Calculated properties

Cd3HgS3Te [R3m] by PET-OMAD-S (machine-learned potential) => enthalpy of formation -0.44 eV atom⁻¹
Mo₄TiTa [P3̄m1] by GAM => electronic density of states near the Fermi level (within about 0.2 eV) 0.904 states/eV per atom
AuKCsP [Ama2] by MACE-MPA-0 (machine-learned potential) (remark: doubtful: it relaxed to a cell whose proportions differ from the given one's by over 8%) => enthalpy of formation -0.46 eV atom⁻¹
CsAuH2 [R-3m] by hybrid DFT (HSE06) => calculated bandgap 4.17 eV
Al₂PtNi [P4/mmm], -0.8% [001] uniaxial strain by rVV10 => calculated bandgap 0.00 eV
CaBaTi2O6 [Amm2] by MN15-L (remark: doubtful) => electron band mass 0.79 m_0
NiCuAg₈ [Cmmm], (001) plane strained biaxially by -3% by PET-OMAD-S (machine-learned potential) => V/N 15.1 A^3/atom
Sb₂Te₂Se [P2₁/m] by DFT (r2SCAN) => density ρ 5.929 g/cm^3, mean nearest-neighbour distance 2.809 Å, unit-cell parameter a 6.521 Å, unit-cell parameter b 4.219 Å, c 11.94 Å, conventional unit cell angle β 100.0 deg
GaAg₃Sr [I4mm] by hybrid DFT (HSE06) => electronic density of states near the Fermi level (within about 0.2 eV) 0.383 states/eV per atom
PdKRbBr₄ [Pmmm] by PET-OMAD-S+D3(BJ) (machine-learned potential) => lowest zone-center optical phonon frequency (negative if imaginary) 61.24 cm⁻¹
beta-TeO₃, at 6 GPa by DFT-PBEsol => V/N 11.0 A^3/atom; vs observed: TeO3 (R-3c) at ambient pressure: volume 11.27 Å³/atom (diffraction)
W3Fe5 [P4/mmm], at 1.5 GPa by DFT (LDA) => magnetic moment 1.00 μB per atom
AgNi₂Ru [R3̄m], at the lattice parameters of CoNi₂Ag by DFT (r2SCAN) (remark: without LO-TO splitting) => highest Γ-point phonon frequency 277 cm⁻¹
ZnBaO₂ [P3₁21], -1% [11̄00] uniaxial strain by hybrid DFT (HSE06) => lowest zone-center optical phonon frequency (negative if imaginary) 70.46 cm⁻¹
GeSi₇ [P4̄3m], +1.2% [111] uniaxial strain by PBEsol on HSE06 bands with spin–orbit coupling (remark: doubtful) => electron mobility (directional average, 300 K) 1750 cm²/Vs, μn (∥ stress, 300 K) 2441 cm²/Vs, average electron mobility perpendicular to the stress at 300 K 1404 cm²/Vs, μp at 300 K (isotropic average) 1092 cm²/Vs, hole mobility parallel to the applied stress at 300 K 428.1 cm²/Vs, average hole mobility perpendicular to the stress at 300 K 1424 cm²/Vs
MgNaP [P4/nmm] by DFT-PBEsol => enthalpy of formation -0.61 eV atom⁻¹
Au₄Pd₆EuLa [Immm] by DFT (r2SCAN) => magnetic moment 0.57 μB per atom
Al₂AuNi [P3m1] by HSE12+SOC => V/N 14.8 A^3/atom
AlN [F-43m], at 6 GPa by TASK => calculated bandgap 4.68 eV; vs observed: AlN (zinc blende, F-43m) at ambient pressure: band gap 5.34 eV (indirect)
Ba2ErTaO6 [Fm-3m] by DFT (r2SCAN) => magnetic moment 0.30 μB per atom
A15 IrTi₃, (001) plane strained biaxially by +2.4% by DFT (r2SCAN) => density ρ 8.872 g/cm^3, mean nearest-neighbour distance 2.555 Å, d_min(Ir–first shell) 2.724 Å, distance from Ir to its farthest first-shell neighbor 2.857 Å, strain perpendicular to the (001) plane -3.832 %
Ba2BiSbO6 [C2/m], +3% uniaxial strain along [100] by hybrid DFT (HSE06) => calculated smallest direct gap 3.873 eV
Ni₂LuYSb₂ [P4̄m2], 1/1 superlattice by PET-OMat-S (machine-learned potential) => enthalpy of formation -0.89 eV atom⁻¹
Ga₃AlTe₄ [Pm3̄m] by DFT (LDA) (remark: doubtful) => mixing enthalpy with respect to Fm3̄m GaTe and Fm3̄m AlTe -6.205 meV/atom